DFT results

| Compound | Symmetry | Case | expt. | Theory | Remark | Result |
|---|---|---|---|---|---|---|
| Ba2 Hf1 O4 | I4/mmm, #139 | - | - | PET-MAD-S 1.6 (machine-learned potential) | - | atomic volume 16.7 A^3/atom |
| SiGe | P3m1 | - | - | Tersoff (force field) | - | atomic volume 21.3 A^3/atom |
| Hg6SeTe5 | P3m1 | - | - | Stillinger-Weber (force field) | - | atomic volume 32.7 A^3/atom |
| ordered HgS₀.₅Se₀.₅ | P3m1, #156 | - | - | PBEsol | without LO-TO splitting | highest Γ-point phonon frequency 243 cm-1 |
| Co17 Th2 | R3̄m, #166 | uniaxially strained by +1.5% along [112̄0] | - | PBEsol | - | density of states N(E) averaged over approximately EF ± 0.4 eV 1.231 states/eV per atom; spin polarization P close to the Fermi level -58.38 %; maximum site-projected spin moment 1.608 μ_B; elastic strain energy 1.828 meV/atom; uniaxial stress (+ tensile, − compressive) 3.185 GPa |
| Ag2 Al1 Cu2 | R3m, #160 | uniaxially strained by +1.2% along [0001] | - | EAM (force field) | - | atomic volume 15.2 A^3/atom |
| Cd1 Mg3 Se6 Zn2 | P3m1, #156 | - | - | PBE | doubtful | low-frequency dielectric constant 9.2 |
| TiGe3O8 | C2/m | on the lattice of SnGe3O8 | - | PBE | - | directional harmonic mean hole mass ⟨1/mh*⟩⁻¹ 1.581 m_0 |
| Ag1 Ni1 O4 Sn1 | Imma, #74 | - | - | PBE+U | - | lattice parameter a 6.225 Å; b lattice parameter 6.443 Å; lattice parameter c 9.024 Å |
| LiNbO3 | C2/m | -0.8% uniaxial strain along [100] | unstrained LiNbO3 (R3c): volume = 10.63 Å³/atom (293 K, diffraction) | MACE-MPA-0 (machine-learned potential) | - | atomic volume 12.6 A^3/atom |
| Nb1 Sc1 Sn4 | F222, #22 | - | - | PBE | - | atomic volume 22.3 A^3/atom |
| Br8 P1 Ta1 | P2/m, #10 | - | - | LDA | doubtful: it includes the strain energy of another functional's geometry | ΔEf -0.89 eV/atom |